compound & space group & system & method & result & lab value \\
\hline
KYO2 & R-3m, #166 & same cell size and shape as KLaO2 & PBEsol & mean nearest-neighbour distance 2.523 angstrom; mean bond length between the Y site and its 6 nearest neighbours 2.389 angstrom & - \\
hcp elemental cadmium & - & - & PBE & basal-plane resistivity scaling figure of merit (ρ0λ) 12.51 10⁻¹⁶ Ω m²; ρλ figure of merit for c-axis transport 11.24 10⁻¹⁶ Ω m² & - \\
LaCu2 & P6/mmm, #191 & - & PBEsol & cell volume per atom 19.8 Å³ per atom & volume = 20.81 Å³/atom (diffraction) \\
Cs2SnBr4Cl2 & I4/mmm, #139 & - & HSEsol & computed band-gap energy 2.63 eV & - \\